First-principles data

BaGe4Si2 (Cmcm) was studied in r²SCAN+rVV10, where its ΔH_f equals -0.16 eV/atom.

La2CeO5 (R-3m) (ISPIN = 1) was studied in r2SCAN meta-GGA, where its ΔH_f equals -3.69 eV/atom.

Within DFT (PBEsol), UFe2SiC (Cmcm) is found to have a ΔH_f of -0.41 eV/atom.

Within r²SCAN+rVV10, GaSiAsS (P-6m2) is found to have a ΔH_f of -0.43 eV/atom.

Within r2SCAN meta-GGA, MgV2O5(SO4) (P4/nmm) is found to have a ΔH_f of -2.25 eV/atom.

Hf2Nb5Ag (P4/mmm) was studied in r2SCAN meta-GGA, where its ΔH_f equals -0.01 eV/atom.

Li2MnP2 (I-42d) was studied in r2SCAN meta-GGA, where its ΔH_f equals -0.51 eV/atom.

Li2NiO3 (C2/m) was studied in r²SCAN+U, where its ΔH_f equals -1.60 eV/atom.

Th3IrAl3Si2 (P-62m) was studied in r2SCAN meta-GGA, where its ΔH_f equals -0.74 eV/atom.

WO3 (C2/m) was studied in r²SCAN+U, where its ΔH_f equals -2.17 eV/atom. In the lab, WO3 (P21/c) shows a formation enthalpy of -200.84 kcal/mol (298 K).

Hg(NH2)Cl (mercuric amidochloride) (Pmma) was studied in vdW-DF3-opt2, where its ΔH_f equals -0.41 eV/atom.

InNbS2 (P-6m2) was studied in r2SCAN meta-GGA, where its ΔH_f equals -1.04 eV/atom.

Within r²SCAN+U, NaFeO2 (sodium ferrite) (Fd-3m) is found to have a ΔH_f of -1.77 eV/atom. Experimentally, NaFeO2 (phase not stated) has a formation enthalpy of -706.1 kJ/mol (298.15 K).

Within HSE06 hybrid DFT, NaZn2ScO4 (R3m) is found to have a ΔH_f of -2.25 eV/atom.

Y2SnTe (P4/mmm) was studied in r2SCAN meta-GGA, where its ΔH_f equals -1.26 eV/atom.

Within rev-vdW-DF2, CaBiBr2 (P-3m1) is found to have a ΔH_f of -1.55 eV/atom.

Within r2SCAN meta-GGA, Tl2CaO4 (Cmcm) is found to have a ΔH_f of -1.49 eV/atom.

tetragonal gamma-lithium aluminum oxide was studied in r²SCAN+rVV10, where its ΔH_f equals -2.98 eV/atom. When it is measured, the formation enthalpy is -3.0799 eV/atom (γ, 298.15 K, solution calorimetry).

InTe (indium monotelluride) (P63/mmc) was studied in r²SCAN+rVV10, where its ΔH_f equals -0.44 eV/atom. Experiment gives InTe (I4/mcm) a formation enthalpy of -71.2 kJ/mol, or -0.369 eV/atom (298.15 K, direct synthesis in a calorimetric bomb).

Within r2SCAN meta-GGA, CaScNi2As2 (P63/mmc) is found to have a ΔH_f of -0.98 eV/atom.

Fr2NaAsI6 (Fm-3m) was studied in r2SCAN meta-GGA, where its ΔH_f equals -1.07 eV/atom.

Within r2SCAN meta-GGA, Y2MgCdSn2 (Immm) (no spin) is found to have a ΔH_f of -0.65 eV/atom.

Within r2SCAN meta-GGA, rock salt palladium hydride is found to have a ΔH_f of -0.06 eV/atom.

CoCuAl2 (Fm-3m) was studied in r2SCAN meta-GGA, where its ΔH_f equals -0.34 eV/atom.

AgAuCl2 (C2/m) was studied in optB86b-vdW, where its ΔH_f equals -0.37 eV/atom.

Within r2SCAN meta-GGA, TlBiTi2O6 (R3m) is found to have a ΔH_f of -2.37 eV/atom.

CsSeO3 (Cc) was studied in r²SCAN+rVV10, where its ΔH_f equals -1.32 eV/atom.

Ca8Si19O40F12 (P1) was studied in r2SCAN meta-GGA, where its ΔH_f equals -3.28 eV/atom.

Within HSE06 hybrid DFT, La3GaO6 (Cmc21) is found to have a ΔH_f of -3.19 eV/atom.

CsPd5BiS2 (P4/mmm) was studied in r²SCAN+rVV10, where its ΔH_f equals -0.53 eV/atom.

Within r²SCAN+rVV10, Y2O2Se (yttrium oxyselenide) (P-3m1) is found to have a ΔH_f of -3.47 eV/atom.

Within r²SCAN+rVV10, KMo3S3 (P63/m) is found to have a ΔH_f of -0.94 eV/atom.